crystal & symmetry & case & expt. & theory & remark & result \\
\hline
Ag2PbGeO4 & P-3m1 & at 4 GPa & - & SevenNet-l3i5 (machine-learned potential) & - & atomic volume 15 Å^3/atom \\
L10 PtNi & P4/mmm, #123 & - & Ni0.5Pt0.5 (alloy, Fm-3m): saturation moment per atom = 0.22 μB (average moment per atom) & revPBE & - & net spin moment 0.6 μB per atom \\
Sc2GaN3 & P-3m1 & -0.5% biaxial strain in the (0001) plane & - & DFT-PBEsol & - & lattice strain Δd/d$_0$ of the (0001) planes 0.246 % \\
NaSH & P4/nmm, #129 & - & NaSH (R-3m): formation enthalpy = -237.23 kJ/mol (298 K) & PBEsol+D3(BJ) & - & formation energy from the elements -0.8 eV per atom \\
Mg3Zn5S7Se & P3m1 & -2% biaxial strain in the (11-20) plane & - & DFT-PBEsol & - & unit-cell edge length a 3.848 Å; c lattice constant 24.97 Å; density ρ 3.577 g cm⁻³; mean nearest-neighbour distance 2.337 Å; distance from magnesium to the closest atom in its first coordination shell 2.386 Å; longest Mg–X distance (X = first-shell neighbor) 2.424 Å \\
PbCs$_2$F$_6$ & Fm$\bar{3}$m, #225 & - & - & DFT-PBE & - & atomic volume 24 Å^3/atom \\
MnFeAgO$_4$ & Imma, #74 & - & - & DFT-r2SCAN & not the ground state & net spin moment 1.1 μB per atom \\
AlB2-type TaB$_2$ & - & under +3.38% shear between [11$\bar{2}$0] and [1$\bar{1}$00] & - & DFT-PBE & - & mean nearest-neighbour distance 1.983 Å; distance from tantalum to the closest atom in its first coordination shell 2.426 Å; longest Ta–X distance (X = first-shell neighbor) 2.461 Å \\
ordered Hf$_{0.75}$Ti$_{0.25}$N & Pm$\bar{3}$m, #221 & - & - & AM05 & - & density of states within about 0.2 eV of the Fermi energy 0.362 states/eV per atom \\
hexagonal close-packed La & - & +1.6% biaxial strain parallel to (0001) & - & DFT-PBEsol & - & density of states within about 0.2 eV of the Fermi energy 1.835 states/eV per atom; mean Fermi speed 3.674 10⁵ m/s; total energy per atom referenced to zero strain 2.458 meV/atom; mean in-plane stress σ$_∥$ (positive = tensile) 0.706 GPa \\
GaB$_4$N$_5$ & R3m, #160 & - & - & PET-MAD-S 1.6 (machine-learned potential) & without LO-TO splitting & highest-frequency Γ mode without LO–TO splitting 1247 cm-1 \\
BaK$_2$Si$_4$ & Ima2, #46 & +1.5% biaxial strain parallel to (001) & - & DFT-PBE & - & unit-cell edge length a 10.19 Å; unit-cell parameter b 19.48 Å; c lattice constant 8.865 Å; density ρ 2.475 g cm⁻³; mean nearest-neighbour distance 2.815 Å; distance from silicon to the closest atom in its first coordination shell 2.409 Å \\
Bi$_2$MnSr & I$\bar{4}$m2, #119 & under uniaxial strain of +1.5% in the [110] direction & unstrained Bi2MnSr (I4/mmm): ordered moment = 3.75 μB (single crystal, for Mn, 10 K, single-crystal neutron diffraction) & B3LYP & - & highest spin magnetic moment among all atomic sites 4.154 Bohr magnetons \\
In3GaSe4 & P3m1 & +2% uniaxial strain along [11-20] & - & PBE+D3(BJ) & doubtful: the gap is so narrow that the bands may be inverted & effective mass of electrons 0.06 mₑ \\
Al$_5$CuSe$_8$ & F$\bar{4}$3m, #216 & - & - & DFT (LDA) & - & theoretical smallest valence-to-conduction band gap at the same k-point 0.831 eV \\
NiRbSO$_4$ & P2$_1$, #4 & - & - & PBE+U & - & highest spin magnetic moment among all atomic sites 0.970 Bohr magnetons \\